When SiSe2 (phase not stated) is measured, the band gap is 2.4 eV and the density is 3.665 g/cm³. Within HSE06+D3, silicon diselenide (SiSe2) (space group Fdd2) is found to have a computed min. direct gap of 3.28 eV, a computed band gap including spin-orbit coupling of 3.14 eV, a D_calc of 3.93 g/cm3 and a formation energy with respect to competing phases of 23 meV/atom. Within r2SCAN, a (11-22) slab of AlB2-type uranium disilicide is found to have a surface energy per unit area of 1.17 J/m². Within r²SCAN's bands fitted to HSE06's (with spin-orbit coupling), CaHgCd2Se4 (space group I-42m) is found to have a band-gap energy of the bands employed, from HSE06 with spin-orbit coupling (SOC) of 1.73 eV. Within r²SCAN+rVV10, Dy3Pd2In3 (space group Cmcm) is found to have an incompressibility of 86 GPa. Within r²SCAN+rVV10, HgZn3Te4 (space group I-42m) is found to have a rigidity modulus of 22 GPa and a Young's modulus of 57 GPa. SrIn2P2 (space group P63/mmc) was studied in strained cells' stresses (r²SCAN), where its longitudinal modulus M passed to AMSET equals 104 GPa. Ga8BiAs7 (space group F-43m) was studied in r²SCAN+rVV10, where its volume equals 23.5 A^3/atom. Mn2Ge3O8 (space group P4332) (temperature: 300) was studied in Boltzmann equation in r²SCAN+U (remark: without scattering by spins), where its mean phonon thermal conductivity κph at room temperature calculated using r2SCAN with a Hubbard U correction equals 7.34 W/m·K, its smallest principal value of the lattice thermal conductivity tensor at room temperature from the Boltzmann transport equation with r²SCAN+U equals 7.34 W/m·K and its ratio of κph along the most conductive direction to that along the least conductive (300 K, Boltzmann equation, r²SCAN+U) equals 1.00. Within HSE06+D3, Na2NiO2 (space group Cmc21) is found to have a net magnetic moment μ of 0.00 Bohr magnetons per atom. Within r2SCAN, MgZn2BeO4 (space group Pmn21) is found to have a rigidity modulus of 61 GPa and a Young's modulus of 163 GPa. Within a fit to the RPA's screening (on r²SCAN's bands), CuBe2GaS4 (space group I-42m) is found to have a screening wave vector of 1.31 Å⁻¹. Within derived from AMSET without the carriers' screening of phonons (r²SCAN's bands fitted to HSE06's, with spin-orbit coupling), and from the phonons' Boltzmann equation (r²SCAN+rVV10), Cd2ZnTe3 (space group Cc) is found to have a peak p-type ZT at room temperature with the calculated lattice thermal conductivity of 0.053. Within HSE06, CaNbO4 (space group P21/c) is found to have a computed min. direct gap of 3.84 eV, a computed band gap including spin-orbit coupling of 3.84 eV, a D_calc of 4.33 g/cm3 and a formation energy with respect to competing phases of 85 meV/atom. Within a thermal average over PBEsol's bands (fitted to HSE06's), ordered Cd0.25Zn0.75Se (space group P-43m) is found to have a HSE06 conductivity effective mass of electrons of 0.136 mₑ. Within PBEsol, GaAlP2 (space group P-4m2) (temperature: 300, grain: 20) is found to have a phonon thermal conductivity κph in the best heat-conducting direction at room temperature (Boltzmann transport, PBEsol functional) of 49.41 W/m·K, an orientation-averaged κph at room temperature with all elements monoisotopic, from PBEsol Boltzmann transport of 47.17 W/m·K, a PBEsol-BTE ratio of four-phonon to total scattering for heat-transporting modes at room temperature of 7.1 %, a phonon mean free path at 50% cumulative lattice thermal conductivity at room temperature (BTE, PBEsol) of 484.7 nm, a lattice thermal conductivity along the a axis at room temperature from the Boltzmann transport equation with the PBEsol functional of 49.41 W/m·K and a κL along b at room temperature (BTE, PBEsol) of 49.41 W/m·K. CaCu2Al3 (space group P6/mmm) was studied in r2SCAN, where its volume equals 16.9 A^3/atom. Zr5Sn3O (space group P63/mcm) was studied in phonons alone in r²SCAN, at 300 K, where its r2SCAN electron mean free path at room temperature equals 3.8 nm. scheelite-type hafnium germanate was studied in PBEsol, where its rigidity modulus equals 96 GPa and its Young's modulus equals 253 GPa. When CrSi2 (P6222) is measured, the shear modulus is 153.3 GPa (single crystal) and the Young's modulus is 347 GPa. C40 chromium disilicide was studied in r2SCAN, where its rigidity modulus equals 176 GPa and its Young's modulus equals 416 GPa. Within r2SCAN, Lu5SbTe5 (space group C2/m) is found to have a logarithmic moment ω_log of the Eliashberg spectral function at the r2SCAN level of 10.0 meV and a λ⟨ω²⟩ (r2SCAN) of 36 meV². Rb2Sb3Te6 (space group C2/m) was studied in r2SCAN, where its intraband plasma energy at the r2SCAN level equals 1.88 eV, its 300 K resistivity of 8-nm-wide square nanowires calculated with the r²SCAN functional equals 108.2 uOhm cm, its r2SCAN electron-phonon resistivity at 77 K in the Ziman approximation equals 25.71 uOhm cm, its r2SCAN Drude scattering time τ at room temperature equals 12.0 fs, its phonon-limited temperature coefficient of resistivity α (r2SCAN, 300 K) equals 0.340 % per K and its r2SCAN electrical resistivity anisotropy ratio (max/min) equals 23.65. A (001) slab of TaMn3Ni12 (space group P4/mmm) was studied in r2SCAN, where its surface energy per unit area equals 2.34 J/m². Within Boltzmann equation in r²SCAN, with Te's mass set to 32, Cu2ZrTe2Se (space group C2/m) (temperature: 300, mass of: Te, mass: 32.0) is found to have an orientation-averaged phonon thermal conductivity at room temperature from the Boltzmann transport equation using r²SCAN and a modified mass for one element of 3.13 W/m·K, a lattice thermal conductivity along the most conductive direction at room temperature (BTE, r2SCAN, atomic mass of one element changed) of 4.99 W/m·K, a lowest directional κL at room temperature (r2SCAN, phonon BTE, mass of one element altered) of 1.64 W/m·K, a lattice thermal conductivity anisotropy κ_max/κ_min at room temperature with one element's mass changed (BTE, r2SCAN) of 3.04, an orientationally averaged lattice thermal conductivity κl at room temperature with monoisotopic elements and mass substitution on one species (Peierls–Boltzmann equation, r2SCAN) of 3.16 W/m·K and a mean relative phonon linewidth at room temperature (BTE, r2SCAN, one element's mass changed) of 2.25 %. Within r2SCAN, YThN2 (space group P4/mmm) is found to have a ρph(300 K) along the best-conducting direction (r2SCAN) of 12.91 uOhm cm. lithiotantite (LiTa3O8) was studied in r2SCAN, where its aa component of the lattice thermal conductivity tensor at room temperature (BTE with r2SCAN force constants) equals 3.04 W/m·K, its lattice contribution to the thermal conductivity along b at room temperature (Boltzmann transport, r2SCAN meta-GGA) equals 3.97 W/m·K, its κph ∥ c (300 K, BTE, r2SCAN) equals 2.99 W/m·K, its thermal-conductivity-weighted median phonon mean free path at room temperature from r2SCAN BTE calculations equals 32.1 nm, its κL (avg., isotopically pure, 300 K, r2SCAN-BTE) equals 3.29 W/m·K and its relative weight of four-phonon processes in the scattering of heat-conducting phonons at room temperature (r2SCAN Boltzmann transport) equals 5.8 %. Within r2SCAN, ordered ZrSn0.5Ge1.5 (space group Pmma) is found to have a D_calc of 7.41 g/cm3, a formation energy with respect to competing phases of 45 meV/atom, a cohesive energy of the solid of 4.94 eV per atom and a density of states at the Fermi level of 0.27 per eV per atom. Fe2CoB2 (space group Cmmm) was studied in r2SCAN, where its D_calc equals 7.18 g/cm3, its formation energy with respect to competing phases equals 81 meV/atom, its cohesive energy of the solid equals 5.47 eV per atom and its density of states at the Fermi level equals 0.62 per eV per atom. LiSr3Sn (space group Cmcm) was studied in r²SCAN+rVV10, where its D_calc equals 3.47 g/cm3, its formation energy with respect to competing phases equals 61 meV/atom, its cohesive energy of the solid equals 2.58 eV per atom and its density of states at the Fermi level equals 0.53 per eV per atom. Within r²SCAN+rVV10, SnSb2Te3 (space group P-3m1) is found to have a thermal-conductivity-weighted median phonon mean free path at room temperature from r2SCAN BTE calculations of 12.5 nm and a relative weight of four-phonon processes in the scattering of heat-conducting phonons at room temperature (r2SCAN Boltzmann transport) of 9.3 %. Within Boltzmann equation in r²SCAN, K4CdAs2 (space group R-3m) is found to have a fraction of the phonon thermal conductivity carried by interband tunneling at room temperature (r2SCAN BTE) of 10.51 %, a ratio of κL in the most conductive direction to that in the least conductive at room temperature (Boltzmann transport, r²SCAN) of 1.15, a lattice contribution to the thermal conductivity along the least conducting axis at room temperature, calculated by solving the BTE with the r²SCAN functional of 1.00 W/m·K, a mean relative spectral width of the phonon modes at room temperature from Boltzmann transport theory at the r²SCAN level of 3.89 % and a Tr(κL)/3 (r2SCAN, T = 300 K) of 1.1 W/m·K. double perovskite strontium aluminum tantalate (space group Fm-3m) was studied in HSE06, where its phonon thermal conductivity in the direction of highest conductivity at room temperature from HSE06 Boltzmann transport calculations equals 8.66 W/m·K. Zn2PI (space group I-42d) was studied in r2SCAN, where its aa component of the lattice thermal conductivity tensor at room temperature (BTE with r2SCAN force constants) equals 1.05 W/m·K, its lattice contribution to the thermal conductivity along b at room temperature (Boltzmann transport, r2SCAN meta-GGA) equals 1.05 W/m·K, its κph ∥ c (300 K, BTE, r2SCAN) equals 1.13 W/m·K, its thermal-conductivity-weighted median phonon mean free path at room temperature from r2SCAN BTE calculations equals 6.9 nm, its κL (avg., isotopically pure, 300 K, r2SCAN-BTE) equals 1.08 W/m·K and its relative weight of four-phonon processes in the scattering of heat-conducting phonons at room temperature (r2SCAN Boltzmann transport) equals 27.0 %.